Computed values

| Compound | Space group | System | experiment | Functional | Result |
|---|---|---|---|---|---|
| barium hexafluorozirconate | #67 | - | - | PBEsol | crystallographic density Dx 4.80 g/cc |
| MnFeO2(OH)2 | #4 | - | - | r2SCAN | max. atomic moment 3.75 μB; magnetization 0.00 T; energy of the lowest non-ferromagnetic order relative to the ferromagnetic state -213 meV per magnetic atom |
| Cu3NbS4 | Pm | - | Cu3NbS4 (P-43m): volume = 20.80 Å³/atom (294 K, diffraction) | the learned potential PET-MAD, at its own relaxed structure and not DFT's | volume V after geometry optimisation with a machine-learned force field 19.90 Å3/atom; MLIP formation energy (MLIP-relaxed structures) -0.573 eV/atom; ΔE_MLIP vs. competing phases (all phases MLIP-relaxed) 139 meV atom⁻¹ |
| Ir2NiSi | #140 | - | - | r2SCAN | enthalpy of formation -0.43 eV/atom |
| Ta4MnNi | #97 | no spin | - | r2SCAN | shear modulus μ 76 GPa; Young modulus 205 GPa |
| Na2CuSb | Cmcm | - | - | HSEsol | net magnetic moment μ 0.00 μB per atom |
| ThPdGe | #194 | - | - | the learned potential PET-MAD, at its own relaxed structure and not DFT's | volume per atom (ML potential) 21.58 Å3/atom; formation energy predicted by a machine-learning potential -1.017 eV/atom; energy above competing phases from a machine-learned potential -100 meV atom⁻¹ |
| MnIr | #62 | - | - | r2SCAN | max. atomic moment 3.45 μB; magnetization 0.00 T; spin polarization ratio at the Fermi energy (absolute value) 0.0 %; energy of the lowest non-ferromagnetic order relative to the ferromagnetic state -294 meV per magnetic atom |